DFT results

When chalcopyrite AgAlS2 (I-42d, #122) ((001) in-plane biaxial strain of +1.2%) is calculated with HSE, the theoretical Eg (direct) is 3.174 eV, the elastic strain energy is 0.742 meV/atom and the mean biaxial stress (tension positive) is 0.770 GPa. Measurements on unstrained AgAlS2 (I-42d) find a band gap of 3.13 eV (single crystal, room-temperature gap).
We ran r²SCANh+SOC on Na3AsS4 (Pmn21) (on the lattice of Ag3AsS4) and found that its theoretical Eg (direct) is 2.888 eV.